## ScTiCuGa intermetallic (space group #216)
r²SCAN results
Sc 3d partial density of states at the Fermi level per eV per Sc atom: 0.33
Ti 3d partial density of states at the Fermi level per eV per Ti atom: 0.51
Cu 3d partial density of states at the Fermi level per eV per Cu atom: 0.073
Ga 4s partial density of states at the Fermi level per eV per Ga atom: 0.003
Ga 4p partial density of states at the Fermi level per eV per Ga atom: 0.17

## Ba2SiPo2S2 (space group #11)
r2SCAN+rVV10 results
calculated Eg^dir (with SOC): 0.99 eV

## La4ScIn3 (space group I4/mmm)
r²SCAN results
average net Bader charge per La atom: 0.87 e
average net Bader charge per Sc atom: 0.47 e
average net Bader charge per In atom: -1.32 e

## SrSi2 (space group P4332)
r²SCAN results
enthalpy of formation: -0.42 eV atom⁻¹
experiment: SrSi2 (I41/amd): formation enthalpy -120.9 kJ/mol, or -0.4177 eV/atom (298 K, Knudsen effusion mass spectrometry and weight loss)

## VMoCr2 (space group F-43m)
r²SCAN results
V 3d orbital occupancy per atom: 3.9
EF-referenced center of mass of the occupied V 3d partial DOS: -1.48 eV
Mo 4d orbital occupancy per atom: 5.4
EF-referenced center of mass of the occupied Mo 4d partial DOS: -2.18 eV
Cr 3d orbital occupancy per atom: 5.0
EF-referenced center of mass of the occupied Cr 3d partial DOS: -1.87 eV

## Mg4In3Bi2 intermetallic (space group #2)
r2SCAN+rVV10 results
spectral width of the hyperbolic regime: 0.00 eV
mean imaginary dielectric constant ε₂ due to interband transitions at wavelengths of 800 to 2500 nm: 79

## barium manganese tin fluoride (BaMnSnF6) (space group #143)
r2SCAN + spin-orbit coupling results
magnetic anisotropy constant K: 0.016 MJ/m³
magnetocrystalline anisotropy energy: 0.014 meV per magnetic atom

## Sr2PdPt4Ge3 (space group P-4m2)
r²SCAN results
Pd quadrupolar coupling magnitude: 18.5 MHz
maximum palladium nuclear quadrupole resonance (NQR) frequency: 5.55 MHz